Computed values

Cr₃Hf₂Si (P6₃/mmc), substitutional lanthanum on the hafnium site, 1 of 12 replaced
functional: SOGGA
density of states N(E) averaged over approximately E_F ± 0.4 eV: 0.918 states/eV per atom

Sn₃Y₁₀As₃ (P6̄2m), neutral tin vacancy defect, calculated in a cell of 32 atoms
functional: r²SCAN
density of states N(E) averaged over approximately E_F ± 0.4 eV: 0.749 states/eV per atom

AgPbAsS3 (P21/c)
functional: HSE06
volume per atom: 24.1 Å^3/atom
lab value: volume 22.90 Å³/atom (diffraction)

NbTiCN (I4₁md), (110) slab, 9.2-Å-thick slab
functional: HSE06
remark: doubtful: it includes the strain energy of another functional's geometry
specific surface energy: 3.05 J m⁻²

CuMgSb (Cmc2₁), neutral magnesium-on-antimony antisite, 24-atom simulation cell, with respect to the elemental phases
functional: PBEsol
ΔE_f: 1.32 eV

Mn₂BaC₂ (I4/mmm)
functional: SevenNet-0 (machine-learned potential)
remark: without LO-TO splitting
top zone-centre optical mode: 522 1/cm

Ag₂PtSr₅ (P1̄), substitutional palladium on the platinum site, 1 of 4 replaced
functional: LDA
remark: doubtful: it includes the strain energy of another functional's geometry
substitutional energy: 0.51 eV

IrNbSr (P4/nmm)
functional: MS-PBEl
remark: doubtful: it includes the strain energy of another functional's geometry
E_form: -0.27 eV per atom